First-principles data

Nb2Ru (space group #164), at p = 2 GPa / PBEsol / volume 16 Å³ per atom
Pt2Mo-type MoNi2 (space group Immm) / PET-OMat-S (machine-learned potential) / volume 12 Å³ per atom
pyrite-type PdN2 / SevenNet-l3i5 (machine-learned potential) / volume 11 Å³ per atom
NbZnIn2 (space group #123) / LDA / volume 18 Å³ per atom
MgCdC2N4 (space group R-3m), 1 + 1 superlattice / PBEsol / volume 12 Å³ per atom
Cd4ZnHgSe6 (space group P1) / PBEsol / volume 27 Å³ per atom
PbCdSnTe3 (space group Imm2) / r2SCAN / volume 32 Å³ per atom
hcp Ag / r2SCAN+SOC / volume 17 Å³ per atom [measured: volume = 17.81 Å³/atom (diffraction)]
Ge3P4 (space group #215) / PET-OMat-S (machine-learned potential) / volume 21 Å³ per atom
SrCaIr2Fe2Ge4 (space group C222) / HSE06 / volume 18 Å³ per atom
YZrN2 (space group #123) / r2SCAN+D3(BJ) / volume 13 Å³ per atom
L12 Pt3Ni / r2SCAN / volume 14 Å³ per atom
MgAcSiBr (space group #166) / rVV10 / volume 31 Å³ per atom
HfTaB4 (space group #191) / mBEEF / volume 9 Å³ per atom
Au2HgSiTe4 (space group #121) / PBEsol / volume 30 Å³ per atom
AgSCO3F3 (space group #148) / HSE06+D3(BJ) / volume 15 Å³ per atom [measured: volume = 14.78 Å³/atom (100 K, diffraction)]
Mg2ZnO3 (space group #9), +1.2% (001) biaxial strain / rigid-ion Morse (force field) / volume 12 Å³ per atom
ordered Sc4ZrZn0.5Hg0.5 (space group #139), [110] axis strained uniaxially by +2% / HSE06 / volume 24 Å³ per atom
CuBC4N4 (space group #215), -2.4% (111) biaxial strain / PET-OMAD-S (machine-learned potential) / volume 15 Å³ per atom
Ti4NiGaC2 (space group #187) / MS1 / volume 13 Å³ per atom
fct CoPt, [110] axis strained uniaxially by +2.4% / BEEF-vdW / volume 14 Å³ per atom [measured: unstrained CoPt (P4/mmm): volume = 13.34 Å³/atom (diffraction)]
Sn2Si (space group #164) / PBEsol / volume 29 Å³ per atom
YCuMnGe2 (space group #119), [110] axis strained uniaxially by -1.5% / HISS / volume 18 Å³ per atom
Rb2MgC2O6 (space group #166) / optB88-vdW / volume 13 Å³ per atom
CdO (space group #160), [0001] axis strained uniaxially by +2% / HSE06 / volume 16 Å³ per atom [measured: unstrained CdO (Fm-3m): volume = 12.94 Å³/atom (diffraction)]
Zr3Li3Cu2 (space group #189) / r2SCAN / volume 19 Å³ per atom
SnHfO3 (space group #160) / WC / volume 14 Å³ per atom
NiAlP (space group #216) / SOGGA11 / volume 14 Å³ per atom
CrCu5 (space group Cmmm) / HSE06 (remark: not the ground state) / volume 13 Å³ per atom
Hf4C2SbP (space group #187) / r2SCAN-L / volume 16 Å³ per atom
Mg3AuAl3Si2 (space group #189) / PET-OMat-S (machine-learned potential) / volume 18 Å³ per atom
HfW2O8 (space group P-3m1), +1.6% biaxial strain in the (0001) plane / r2SCAN+D3(BJ) (remark: doubtful: it relaxed to a cell whose proportions differ from the given one's by over 8%) / volume 15 Å³ per atom